rutile magnesium fluoride (P4_2/mnm, No. 136), (110) face, thickness t = 16.4 Å by LDA (VWN) => calculated band gap 5.85 eV [measured: bulk MgF2 (P42/mnm): band gap 12.4 eV (reflectance)]
NaICl2 (P6_3/mmc, No. 194) by DFT-HSE06 => calculated band gap 2.58 eV
Cs2IrCl4I2 (I4/mmm, No. 139) by DFT (LDA) => calculated band gap 0.00 eV
Ta4Mo5 (I4/mmm), (110) surface, 6.8 Å film by r2SCAN+SOC => calculated band gap 0.00 eV
SrIr2As2 (I4/mmm, No. 139) by DFT-HSE06 => calculated band gap 0.00 eV
Sc6RhAs2 (P-62m), (10-10) surface, 12.7 Å film by DFT-HSE06 => calculated band gap 0.00 eV
InGaAlP3 (Cmc2_1, No. 36), (110) face, thickness t = 11.6 Å by HISS => calculated band gap 2.58 eV
Zr2Sn (Pnma), (100) surface, 11.8 Å film by HISS => calculated band gap 0.00 eV
SrRu2O6 (P-31m, No. 162) by optB86b-vdW => calculated band gap 0.00 eV [measured: band gap 0.4 eV (single crystal, 10 K, Ru L3 RIXS)]
Ba2Sr6Ca (C2/m, No. 12), (100) face, thickness t = 12.6 Å by HSEsol => calculated band gap 0.00 eV
HgGeSe (P2_1/m, No. 11) by DFT-PBEsol => calculated band gap 0.00 eV
SrAuP (P2_13, No. 198), (110) face, thickness t = 9.3 Å by DFT-PBEsol => calculated band gap 0.48 eV